- Sc2YGa3N6 (Pm, #6): PBEsol volume per atom 11 Å³/atom
- Co3Ni4Cu3 (P3m1, #156): PBEsol volume per atom 11 Å³/atom
- MgH2 (P4_2/mnm, #136), P = 16 GPa: PET-MAD-S 1.6 (machine-learned potential) volume per atom 8 Å³/atom
- Pt2NiCu3 (P-3m1, #164), biaxially strained by +2% in the (0001) plane: EAM (force field) volume per atom 13 Å³/atom
- LiFePO4 (Pnma): PET-OMat-S (machine-learned potential) volume per atom 11 Å³/atom; vs expt.: volume 10.40 Å³/atom (293 K, diffraction)
- In2Ga2AsSb3 (Cm, #8), biaxially strained by +0.5% in the (001) plane: PET-OMat-S+D3(BJ) (machine-learned potential) volume per atom 30 Å³/atom
- Ge5C3 (Amm2, #38), P = 5 GPa: PBE volume per atom 15 Å³/atom
- MgZn3O4 (Cm), at 5 GPa: CHGNet 0.3.0 (machine-learned potential) volume per atom 12 Å³/atom
- PtS2 (P-3m1), -0.8% biaxial strain in the (0001) plane: LDA volume per atom 16 Å³/atom; vs expt.: unstrained PtS2 (P-3m1): volume 18.26 Å³/atom (diffraction)
- CsCl-type RuAl: LDA volume per atom 13 Å³/atom; vs expt.: volume 13.39 Å³/atom (diffraction)
- fluorite HfO2: MACE-MPA-0+D3(BJ) (machine-learned potential) volume per atom 11 Å³/atom; vs expt.: volume 11.15 Å³/atom (diffraction)
- CdSnO2 (P4mm, #99): PBE+D3(BJ) volume per atom 17 Å³/atom
- TiO2 (P4_2/nmc, #137): PBEsol+U volume per atom 10 Å³/atom; vs expt.: TiO2 (P42/mnm): volume 10.41 Å³/atom (diffraction)
- Cd2STe (R3m): PET-OMAD-S (machine-learned potential) volume per atom 29 Å³/atom
- beta-GaN: GFN1-xTB (tight binding) volume per atom 13 Å³/atom; vs expt.: GaN (P63mc): volume 11.52 Å³/atom (diffraction)
- VTaSi2 (Immm, #71): PBE volume per atom 14 Å³/atom
- Y3ReB7 (Cmcm, #63): PBEsol volume per atom 12 Å³/atom; vs expt.: volume 11.86 Å³/atom (diffraction)
- InVC2 (P63mc): PBEsol volume per atom 14 Å³/atom
- SnGe2O6 (C2, #5), biaxially strained by -2.4% in the (001) plane: PBE volume per atom 15 Å³/atom
- Li3CuB4C4 (P2/m, #10): PBE volume per atom 8 Å³/atom
- Pb3SSe2 (C2/m): LDA volume per atom 26 Å³/atom
- ordered Ga0.25In0.75N (Pm, #6), biaxially strained by +1% in the (001) plane: GFN1-xTB (tight binding) volume per atom 16 Å³/atom
- W3GeSi5 (Cm, #8): r2SCAN volume per atom 14 Å³/atom
- SbVSe4 (P-6m2, #187): PBE+D3(BJ) volume per atom 22 Å³/atom